DFT results

DFT (PBEsol) predicts that Al2Co3Ti [P4/mmm] has a near-Fermi-level density of states (DOS, window half-width ≈ 0.2 eV) of 0.594 states/eV per atom, a spin polarization near the Fermi level of 16.60 %, a modulus of rigidity (Hill average) of 88.30 GPa, a Hill Young's modulus EH of 229.7 GPa, an elastic tensor component C11 of 259.1 GPa and an elastic tensor component C12 of 179.0 GPa.

optB88-vdW predicts that Nb2W3Ta2 [R-3m] has a near-Fermi-level density of states (DOS, window half-width ≈ 0.2 eV) of 0.825 states/eV per atom.

As measured, unstrained Mn3Ge (D0_19, P63/mmc) has an ordered moment of 2.4 μB (for Mn, 77 K, composition Mn3.4Ge). DFT-LDA predicts that hexagonal Mn3Ge (uniaxial strain ε = +1.5% along [0001]) has a near-Fermi-level density of states (DOS, window half-width ≈ 0.2 eV) of 1.625 states/eV per atom, a spin polarization near the Fermi level of -18.37 % and a highest spin moment of any atom of 2.223 μ_B.

MN15-L predicts that MoTaY2CSi2 [Cm] has a near-Fermi-level density of states (DOS, window half-width ≈ 0.2 eV) of 0.387 states/eV per atom.

DFT-LDA predicts that Fe4TiMg [F-43m] (uniaxial strain ε = -0.5% along [111]) has a near-Fermi-level density of states (DOS, window half-width ≈ 0.2 eV) of 0.779 states/eV per atom, a spin polarization near the Fermi level of 2.26 %, a highest spin moment of any atom of 1.341 μ_B, a spin-orbit-induced magnetic anisotropy energy (positive for an easy axis) of 0.001 meV per atom, a uniaxial magnetocrystalline anisotropy constant Ku (positive for easy axis) of 0.007 MJ/m³ and an orbital magnetic moment μL of the most magnetic species of 0.037 μ_B.

HSE12s predicts that Al2W5C3 [R-3m] has a near-Fermi-level density of states (DOS, window half-width ≈ 0.2 eV) of 0.541 states/eV per atom.

WC predicts that B5N4Sb [Imm2] has a near-Fermi-level density of states (DOS, window half-width ≈ 0.2 eV) of 0.171 states/eV per atom.

rMS-RPBEl predicts that InPd2Pt [P4/mmm] has a near-Fermi-level density of states (DOS, window half-width ≈ 0.2 eV) of 0.803 states/eV per atom and a ⟨vF⟩ of 3.650 10⁵ m/s.

MS-PBEl predicts that cobalt mononitride [P-6m2] has a near-Fermi-level density of states (DOS, window half-width ≈ 0.2 eV) of 0.580 states/eV per atom, a ⟨vF⟩ of 3.799 10⁵ m/s and an energy difference ΔE with respect to the zincblende phase of 389.4 meV per atom.

AM05 gives TiAuNiGa [F-43m] a near-Fermi-level density of states (DOS, window half-width ≈ 0.2 eV) of 0.606 states/eV per atom and a ⟨vF⟩ of 3.915 10⁵ m/s.

mTASK predicts that VTiTa2C3 [Cm] has a near-Fermi-level density of states (DOS, window half-width ≈ 0.2 eV) of 0.393 states/eV per atom.

DFT-LDA predicts that ordered HgSnS0.5Te1.5 [Pmmm] has a near-Fermi-level density of states (DOS, window half-width ≈ 0.2 eV) of 0.356 states/eV per atom.

DFT (PBEsol) gives Ni8Nb [I4/mmm] (ε_biax = +1.5% in the (100) plane) a near-Fermi-level density of states (DOS, window half-width ≈ 0.2 eV) of 1.319 states/eV per atom, a spin polarization near the Fermi level of -20.48 %, a highest spin moment of any atom of 0.136 μ_B, an E(ε) − E(0) of 6.021 meV per atom and an average in-plane normal stress (+ tensile, − compressive) of 5.978 GPa.

DFT (r2SCAN) gives Pd3SrGe [Imma] a near-Fermi-level density of states (DOS, window half-width ≈ 0.2 eV) of 0.399 states/eV per atom, a modulus of rigidity (Hill average) of 31.71 GPa, a Hill Young's modulus EH of 84.72 GPa, a ν (Hill average) of 0.336, a polycrystalline P-wave velocity of 4.095 km/s and a transverse acoustic velocity vT in polycrystalline form of 2.035 km/s.

As measured, unstrained AlCo2Nb (Fm-3m) has an ordered moment of 0.67 μB (for Co). vdW-DF2 gives Heusler AlCo2Nb [Fm-3m] (uniaxial strain ε = -0.5% along [001]) a near-Fermi-level density of states (DOS, window half-width ≈ 0.2 eV) of 0.295 states/eV per atom, a ⟨vF⟩ of 3.522 10⁵ m/s, a spin polarization near the Fermi level of 88.49 %, a highest spin moment of any atom of 1.018 μ_B, an E(ε) − E(0) of 0.193 meV per atom and a uniaxial stress (tension positive) of -0.820 GPa.

MS2 predicts that HfTaSnTe6 [P3m1] has a near-Fermi-level density of states (DOS, window half-width ≈ 0.2 eV) of 0.479 states/eV per atom.

DFT (PBEsol) gives tantalum phosphide [Fm-3m] a near-Fermi-level density of states (DOS, window half-width ≈ 0.2 eV) of 0.661 states/eV per atom, a ⟨vF⟩ of 7.363 10⁵ m/s, a modulus of rigidity (Hill average) of 81.37 GPa, a Hill Young's modulus EH of 214.9 GPa, an E − E(I41md) of 536.1 meV per atom and a ν (Hill average) of 0.321.

TPSS gives chrome carbide [Cmcm] a near-Fermi-level density of states (DOS, window half-width ≈ 0.2 eV) of 0.736 states/eV per atom.

DFT (PBEsol) gives Fe3Pt4Si [I4/mmm] a near-Fermi-level density of states (DOS, window half-width ≈ 0.2 eV) of 0.708 states/eV per atom, a spin polarization near the Fermi level of -45.31 %, a modulus of rigidity (Hill average) of 83.82 GPa, a Hill Young's modulus EH of 224.2 GPa, an elastic tensor component C11 of 303.1 GPa and an elastic tensor component C12 of 217.9 GPa.

DFT (r2SCAN) predicts that CoTi4Zr [P4/mmm] has a near-Fermi-level density of states (DOS, window half-width ≈ 0.2 eV) of 0.946 states/eV per atom, a spin polarization near the Fermi level of -3.29 % and a highest spin moment of any atom of 1.191 μ_B.

OFR2 gives Al5CuAgRh [P3m1] a near-Fermi-level density of states (DOS, window half-width ≈ 0.2 eV) of 0.328 states/eV per atom.

DFT (PBEsol) predicts that rutile vanadium dioxide (uniaxial strain ε = -1.5% along [110]) has a near-Fermi-level density of states (DOS, window half-width ≈ 0.2 eV) of 0.496 states/eV per atom, a spin polarization near the Fermi level of 86.83 %, a highest spin moment of any atom of 1.033 μ_B, an E(ε) − E(0) of 3.475 meV per atom and a uniaxial stress (tension positive) of -7.400 GPa.

DFT (r2SCAN) gives GaNi4Zr2Sb [P-3m1] (uniaxial strain ε = +1% along [1-100]) a near-Fermi-level density of states (DOS, window half-width ≈ 0.2 eV) of 0.510 states/eV per atom, an E(ε) − E(0) of 0.916 meV per atom and a uniaxial stress (tension positive) of 1.932 GPa.

optB86b-vdW gives delafossite PdCoO2 [R-3m] (+3% shear strain between [1-100] and [0001]) a near-Fermi-level density of states (DOS, window half-width ≈ 0.2 eV) of 0.169 states/eV per atom and a ⟨vF⟩ of 5.081 10⁵ m/s.

DFT (r2SCAN) predicts that CoAgInBi [Pmn21] (-2.25% uniaxial strain along [100], other dimensions held) has a near-Fermi-level density of states (DOS, window half-width ≈ 0.2 eV) of 0.538 states/eV per atom, an E(ε) − E(0) of 3.850 meV per atom and a uniaxial stress (tension positive) of -2.650 GPa.

TM predicts that PtTlPO6 [P312] (at the lattice parameters of TlPtAsO6) has a near-Fermi-level density of states (DOS, window half-width ≈ 0.2 eV) of 0.160 states/eV per atom.

hybrid DFT (HSE06) gives AlFe2Hf [Fm-3m] a near-Fermi-level density of states (DOS, window half-width ≈ 0.2 eV) of 0.925 states/eV per atom, a spin polarization near the Fermi level of -88.75 % and a highest spin moment of any atom of 0.565 μ_B.

DFT (r2SCAN) gives Ag4AuIn3 [P2/m] a near-Fermi-level density of states (DOS, window half-width ≈ 0.2 eV) of 0.267 states/eV per atom.

EV93 predicts that Au5Cu3 [I4mm] (at 4 GPa) has a near-Fermi-level density of states (DOS, window half-width ≈ 0.2 eV) of 0.266 states/eV per atom.

N12 gives SnGaNb6 [Pm-3] a near-Fermi-level density of states (DOS, window half-width ≈ 0.2 eV) of 1.521 states/eV per atom.

DFT (r2SCAN) predicts that ordered Mg0.25Zn0.75Co [P4/mmm] has a near-Fermi-level density of states (DOS, window half-width ≈ 0.2 eV) of 0.690 states/eV per atom, a spin polarization near the Fermi level of -58.58 % and a highest spin moment of any atom of 1.726 μ_B.

DFT (r2SCAN) predicts that CaZn [Pm-3m] has a near-Fermi-level density of states (DOS, window half-width ≈ 0.2 eV) of 0.621 states/eV per atom, a ⟨vF⟩ of 6.993 10⁵ m/s, a modulus of rigidity (Hill average) of 24.81 GPa, a Hill Young's modulus EH of 60.76 GPa, an elastic tensor component C11 of 58.31 GPa and an elastic tensor component C12 of 25.94 GPa.